Simulation summary

According to PBEsol, K₂NbO₆Ta (space group Cm) (+2% uniaxial strain along [001], other dimensions held) has a calculated minimum direct energy gap of 2.608 eV.

At the PBEsol level, Co₃Fe₂Ga (space group C2/m) shows an E_f of -0.09 eV atom⁻¹.

At the HSE06 level, Al₃AsIn₄P₆ (space group R3m) shows a calculated minimum direct energy gap of 1.917 eV.

At the TM level, Fe2Co (space group P-3m1) (-1.2% biaxial strain in the (0001) plane) shows a net magnetic moment μ of 2.29 μB/atom.

At the PET-MAD-S 1.6 (machine-learned potential) level, B1 beryllia shows a mean atomic volume of 5.9 Å³/atom. When BeO (P63mc) is measured, the volume is 6.90 Å³/atom (diffraction).

At the mBEEF level, Al₆LaLuMn₂ (space group Fm3̄m) shows a calculated band gap E_g of 0.00 eV.

At the MS2 level, Ba₂H₃In₃Sn₃Sr (space group R3) shows a calculated band gap E_g of 0.46 eV.

At the r2SCAN+rVV10 level, NbSe₄Zr (space group P2/m) (+1.5% uniaxial strain along [001]) shows a mean atomic volume of 23.9 Å³/atom.

At the r2SCAN level, alpha-strontium aluminate (-1% biaxial strain in the (100) plane) shows a longest O–neighbour distance in the first coordination sphere of 1.769 Å and a strain perpendicular to the (100) plane of 0.759 %.

According to SevenNet-l3i5 (machine-learned potential), Zr6RuSi2 (space group P-62m) (remark: without LO-TO splitting) has a top zone-centre optical mode of 307 cm⁻¹.

According to r2SCAN+D4, thiourea (CH₄N₂S) (space group Pnma) has a calculated minimum direct energy gap of 3.755 eV.

At the PBEsol level, ClCs₂F₅NaV (space group I4mm) (no spin) shows an energy relative to the ferromagnetically initialized configuration of 1033 meV per V atom.

At the HSE06 level, Sr4AuZn3 (space group Pmm2) (-3% biaxial strain in the (001) plane) shows a N(E) within ~0.2 eV of E_F of 0.673 states/eV per atom and a mean in-plane stress (negative in compression) of -1.230 GPa.

At the TASK level, Ag₂HgS₂Te₂Zr (space group C2) shows a calculated minimum direct energy gap of 0.897 eV.

At the PBEsol level, BaLa2O4 (space group Cmcm) shows an E_f of -3.24 eV atom⁻¹.

According to PBEsol, a sheet of SnS2 (+1% biaxial strain in its plane) has a calculated minimum direct energy gap of 1.782 eV.

At the HSE06 level, L12 HfPt3 (space group Pm-3m) shows a N(E) within ~0.2 eV of E_F of 0.045 states/eV per atom.

At the BLYP level, silicon carbide (space group P4̄m2) (+1% biaxial strain in the (001) plane) shows a N(E) within ~0.2 eV of E_F of 0.283 states/eV per atom.

According to r2SCAN, Cr₃Fe (space group Cmcm) (-2.4% biaxial strain in the (001) plane) (remark: doubtful) has a net magnetic moment μ of 0.55 μB/atom.

At the SevenNet-l3i5+D3(BJ) (machine-learned potential) level, BrH₄InNa₂O₄ (space group P4/nmm) shows a G_VRH of 12.68 GPa, a VRH-averaged elastic modulus E of 33.80 GPa, a C11 of 42.86 GPa, a C12 of 28.19 GPa, a C13 of 28.91 GPa and a C33 of 45.25 GPa.

At the PBEsol level, Co₅Cu₄Ni (space group P3m1) shows a net magnetic moment μ of 0.83 μB/atom.

At the MS0 level, Ni₃Se₄V (space group P4̄2m) shows a N(E) within ~0.2 eV of E_F of 1.002 states/eV per atom.

According to HISS, CdCl₂Mg (space group C2/m) has a calculated minimum direct energy gap of 1.275 eV and a hole effective mass (harmonic mean over directions) of 0.269 mₑ.

At the PBEsol level, Cu5SnSi (space group P4/mmm) shows a mean atomic volume of 13.7 Å³/atom.

According to LC-ωPBE, Ba₃GeO (space group Pm3̄m) has a mean atomic volume of 30.6 Å³/atom.

At the PBEsol level, CrOF2 (space group P4/mmm) (remark: not the ground state) shows an E_f of -2.22 eV atom⁻¹.

At the r2SCAN+D3(BJ) level, PF3 (space group Ama2) shows a calculated band gap E_g of 6.18 eV.

At the HSE06 level, Cl₄KTl (space group I4₁/a) (+4.5% biaxial strain in the (100) plane) shows a calculated band gap E_g of 3.81 eV.

At the TASK level, Li₂SeTa₂Te₃ (space group P3m1) (at 2 GPa) (remark: doubtful) shows a hole effective mass (harmonic mean over directions) of 0.685 mₑ.

At the PBEsol level, CoFe₆ (space group R3̄m) (at 3 GPa) shows an a-axis length of 3.937 Å, a lattice constant c of 16.89 Å, a mass per unit volume of 8.656 g/cc, a mean nearest-neighbor separation of 2.407 Å, a shortest Co nearest-neighbour distance of 2.408 Å and a longest Co–neighbour distance in the first coordination sphere of 2.410 Å.

According to rev-vdW-DF2, Pt2PdMn3 (space group P3m1) (spins ferromagnetic) has a net magnetic moment μ of 1.55 μB/atom.

At the PBEsol level, Co₂MoPt (space group I4/mmm) (at 5 GPa) shows a N(E) within ~0.4 eV of E_F of 1.173 states/eV per atom and a largest on-site spin moment of 0.882 μ_B.